In₂AlAs₂Sb in Imm2, orthorhombic | LDA | atomic volume: 27.4 A^3/atom
β-silicon nitride, at a pressure of 9 GPa | PET-OMat-S (machine-learned potential) | atomic volume: 10.2 A^3/atom [experiment: Si3N4 (P63/m) at ambient pressure: volume 10.42 Å³/atom (diffraction)]